DFT results

Q: What does r2SCAN+SOC give for SrAu2F12 (P-4m2)?
A: The spin-splitting energy ΔE (VB) is 0.00 meV and the conduction band spin-splitting energy is 0.00 meV.

Q: What does r²SCAN give for Fe3CoB4 (Pm)?
A: The electronic DOS at the Fermi energy is 0.41 per eV per atom.

Q: What does r²SCAN give for Rh2SnBi (P-6m2)?
A: The enthalpy of formation is -0.34 eV/atom.

Task: estimate the r2SCAN+rVV10 result for SnZrSe3S (Pmn2_1, #31).
Answer: electric field gradient V_zz at S -8.55 ×10²¹ V/m², EFG asymmetry (S) 0.63, magnitude of e²qQ/h at the S site 14.3 MHz and max. NQR freq. (S) 7.64 MHz

Q: What does r2SCAN+rVV10 give for Au2Ba3 (R-3m, #166)?
A: The imaginary part of the interband dielectric function at 3 eV is 0.84 and the imaginary part of the interband dielectric function at 5 eV is 4.7.

Q: What does r²SCAN give for MoAmN3 (C2/c, #15)?
A: The average net Bader charge per Am atom is 1.93 e, the average net Bader charge per Mo atom is 2.21 e and the average net Bader charge per N atom is -1.38 e.

Q: What does r²SCAN give for Cu6La2Ba (P6/mmm, #191)?
A: The free-carrier plasma frequency is 4.55 eV, the √⟨v_F²⟩ is 5.49 ×10⁵ m/s, the product of resistivity and mean free path is 13.7 ×10⁻¹⁶ Ω m², the minimum plasma frequency is 3.59 eV, the maximum Drude plasma frequency is 4.96 eV and the product of resistivity and electron mean free path along the most favourable axis is 12.0 ×10⁻¹⁶ Ω m².

Task: estimate the r2SCAN+rVV10 result for Pb3RaBr8 (Pm-3m, #221).
Answer: energy above the hull (EAH) 55 meV per atom, atomization energy per atom 3.27 eV/atom, theoretical density 5.97 g/cm³ and E_form (SOC) -1.285 eV/atom

Q: What does r2SCAN+U give for NiGeF6 (P-31c, #163)?
A: The F 2p orbital occupancy per atom is 5.6 and the barycentre of the filled part of the F 2p band referenced to the valence band edge E_v is -2.71 eV.

Task: estimate the r2SCAN+rVV10 result for C14H18BrNOS (P2_1, #4).
Answer: atomic volume 9.9 Å^3/atom

Q: What does r²SCAN give for GaIn2La (P4/mmm, #123)?
A: The electric field gradient V_zz at La is 3.34 ×10²¹ V/m², the EFG asymmetry (La) is 0.00, the magnitude of e²qQ/h at the La site is 16.6 MHz, the max. NQR freq. (La) is 3.56 MHz, the electric field gradient V_zz at In is 10.8 ×10²¹ V/m² and the EFG asymmetry (In) is 0.25.

Q: What does r²SCAN give for Ca2Pt7AlSi3 (I-4m2)?
A: The atomic volume is 17.1 Å^3/atom.

Q: What does r²SCAN give for TaZrCa2N4 (P2/m, #10)?
A: The enthalpy of formation is -1.61 eV/atom.

Task: estimate the r²SCAN result for Al3PtNiCoZr3 (P-6, #174).
Answer: Co spin moment magnitude (with SOC) 0.74 Bohr magnetons

Task: estimate the r²SCAN result for Fe3CaSi2 (P6_3/mmc, #194).
Answer: d ln μ/d ln V of the magnetic moment μ 0.81 and bulk modulus 90.9 GPa

Task: estimate the r2SCAN+U+rVV10 result for N2H7VO5P (P2_1, #4).
Answer: 44 component of the elastic stiffness tensor in Voigt notation 20.4 GPa, 55 component of the elastic stiffness tensor in Voigt notation 26.9 GPa, 66 component of the elastic stiffness tensor in Voigt notation 32.0 GPa, 15 component of the elastic stiffness tensor in Voigt notation 2.5 GPa, 25 component of the elastic stiffness tensor in Voigt notation 5.4 GPa and 35 component of the elastic stiffness tensor in Voigt notation 7.2 GPa

Task: estimate the r²SCAN result for Rh2GaBiS6 (P2_1/m, #11).
Answer: atomic volume 20.0 Å^3/atom

Q: What does r2SCAN shifted to the HSE06 gap give for PdCs3F5 (P4/mbm, #127)?
A: The long-wavelength limit of the optical refractive index n_∞ is 1.56, the ε_∞ is 2.44, the refractive index at a wavelength of 589 nm is 1.58, the double refraction at long wavelengths is 0.013, the 589 nm birefringence is 0.014 and the V-number is 60.

Task: estimate the HSE result for NpLaF6 (Imm2, #44).
Answer: calculated band gap 4.12 eV

Q: What does r²SCAN give for SrBON (P2_1/c, #14)?
A: The average atomic basin volume of strontium from Bader analysis is 16.6 Å3, the average atomic basin volume of boron from Bader analysis is 2.0 Å3, the average atomic basin volume of oxygen from Bader analysis is 15.8 Å3 and the average atomic basin volume of nitrogen from Bader analysis is 16.7 Å3.

Q: What does r²SCAN give for triclinic Ca5As3O12F apatite?
A: The atomic volume is 13.3 Å^3/atom.
When it is measured, the volume is 13.46 Å³/atom (diffraction).

Task: estimate the r2SCAN+U result for inverse spinel Al2NiO4 (P4_122, #91).
Answer: CBM effective mass 6.60 m_e

Q: What does r2SCAN+rVV10 give for PbAs2F12 (P-4m2, #115)?
A: The calculated minimum direct energy gap is 6.63 eV and the calculated E_g (with SOC) is 5.75 eV.

Task: estimate the r²SCAN result for AuAg4La5 (P4/mmm, #123).
Answer: enthalpy of formation -0.38 eV/atom

Task: estimate the r²SCAN result for Ce2RhN3 (Immm).
Answer: wavelength at the reflectance minimum 520 nm and R at the reflectance dip 31 %

Q: What does r²SCAN give for Re2Rb3O8 (R-3m, #166)?
A: The enthalpy of formation is -1.98 eV/atom.

Q: What does r2SCAN+rVV10 give for C14H12BrClOS (P1, #1)?
A: The minimum carbon–hydrogen bond distance d_min is 1.08 Å, the minimum C–C interatomic distance is 1.38 Å, the minimum oxygen–sulfur bond distance d_min is 1.49 Å, the minimum carbon–chlorine bond distance d_min is 1.74 Å and the minimum carbon–bromine bond distance d_min is 1.95 Å.

Task: estimate the r²SCAN result for MoGe2 (Pnma).
Answer: Mo 4d partial density of states at the Fermi level per eV per Mo atom 0.26, Ge 4s partial density of states at the Fermi level per eV per Ge atom 0.002 and Ge 4p partial density of states at the Fermi level per eV per Ge atom 0.017

Q: What does r²SCAN give for RuCa2SbO6 (P2_1/c, #14)?
A: The spacing between the uppermost valence band and the next one of like spin is 0.00 eV.

Task: estimate the r2SCAN+rVV10 result for SnInSrH (P3m1, #156).
Answer: average net Bader charge per Sr atom 1.44 e, average net Bader charge per In atom 0.05 e, average net Bader charge per Sn atom -0.92 e and average net Bader charge per H atom -0.58 e

Q: What does r²SCAN give for Ca8Mg2Ag (C2/m)?
A: The width of the hyperbolic frequency range is 0.00 eV and the average interband ε₂ between 800 and 2500 nm is 26.

Q: What does r2SCAN+SOC give for Sc3Li4SbS8 (R-3m, #166)?
A: The bandgap (r2SCAN, SOC included) is 1.26 eV.